First-principles data

Within r2SCANh, orthorhombic Sn7SbO16 in Immm is found to have a V/N of 12 Å³ per atom.

rhombohedral La3BiS6 in R-3 was studied in r2SCAN, where its V/N equals 30 Å³ per atom.

Within r2SCAN, cubic spinel CuIn5S8 is found to have a V/N of 22 Å³ per atom.

Within HSE06, zircon-type LuCrO4 is found to have a V/N of 13 Å³ per atom. Experimentally, it has a volume of 12.76 Å³/atom (diffraction).

orthorhombic Li3Pt3As2 in Cmcm was studied in r2SCAN, where its V/N equals 15 Å³ per atom.

Within HSE06, tetragonal Sr2Cu2CoO2S2 in I4/mmm is found to have a V/N of 16 Å³ per atom. As measured, it has a volume of 15.68 Å³/atom (diffraction).

Within r2SCAN+rVV10, Sb4As2Se3 in C2/m is found to have a V/N of 28 Å³ per atom.

Within r2SCAN, orthorhombic Bi2InO5 in Pnma is found to have a V/N of 15 Å³ per atom.